{"compound": "orthorhombic Ba₂O₉Sn₃Sr", "space_group": "Cmmm, orthorhombic", "method": "PBE", "mean atomic volume [Å^3/atom]": 14.8}
{"compound": "trigonal GaIn₂Sb₃", "space_group": "P3m1, trigonal", "system": "+3% biaxial strain in the (0001) plane", "method": "MACE-MPA-0 (machine-learned potential)", "mean atomic volume [Å^3/atom]": 35.5}
{"compound": "rhombohedral Cr₄MgS₈", "space_group": "R3m, rhombohedral", "method": "SevenNet-l3i5 (machine-learned potential)", "remark": "doubtful", "mean atomic volume [Å^3/atom]": 18.5}
{"compound": "AuTlSe2", "space_group": "I-4m2", "system": "+0.5% biaxial strain in the (001) plane", "method": "PBEsol", "mean atomic volume [Å^3/atom]": 24.5}
{"compound": "MgAgAs-type LuNiSb", "experiment": "volume = 20.04 Å³/atom (diffraction)", "method": "PBEsol", "mean atomic volume [Å^3/atom]": 19.7}
{"compound": "CdO", "space_group": "P4/nmm", "experiment": "CdO (Fm-3m): volume = 12.95 Å³/atom (diffraction)", "method": "rVV10", "remark": "doubtful", "mean atomic volume [Å^3/atom]": 14.7}
{"compound": "tetragonal BaBiLa", "space_group": "I4/mmm, tetragonal", "method": "PBE+D4", "mean atomic volume [Å^3/atom]": 39.2}
{"compound": "Ti2Hf2VN5", "space_group": "I4mm", "method": "PBEsol", "mean atomic volume [Å^3/atom]": 10.1}
{"compound": "zinc-blende indium monophosphide", "space_group": "F4̄3m, cubic", "experiment": "volume = 25.41 Å³/atom (diffraction)", "method": "PBEsol", "mean atomic volume [Å^3/atom]": 25.4}
{"compound": "orthorhombic ordered Mg₀.₅Cd₀.₅Se₀.₂₅Te₀.₇₅", "space_group": "Amm2, orthorhombic", "system": "+1% uniaxial strain along [001]", "method": "PET-MAD-S 1.6 (machine-learned potential)", "mean atomic volume [Å^3/atom]": 32.7}
{"compound": "monoclinic As₂GaIn₂Sb", "space_group": "Cm, monoclinic", "system": "+0.8% biaxial strain in the (100) plane", "method": "PET-OMat-S (machine-learned potential)", "mean atomic volume [Å^3/atom]": 30.0}
{"compound": "tetragonal Br₄Cl₂Li₂Sn", "space_group": "I4/mmm, tetragonal", "method": "AM05", "mean atomic volume [Å^3/atom]": 30.2}
{"compound": "CdI2-type hafnium(IV) sulfide", "method": "r²SCAN+rVV10", "mean atomic volume [Å^3/atom]": 22.3}
{"compound": "HfMoTiN3", "space_group": "Imm2", "system": "+1% biaxial strain in the (001) plane", "method": "PBE", "mean atomic volume [Å^3/atom]": 10.7}
{"compound": "rhombohedral indium(II) selenide", "system": "+2.25% uniaxial strain along [11-20]", "method": "PET-MAD-S 1.6+D3(BJ) (machine-learned potential)", "mean atomic volume [Å^3/atom]": 29.5}
{"compound": "Ti2WAl9", "space_group": "P4/mmm", "method": "PBEsol", "mean atomic volume [Å^3/atom]": 15.3}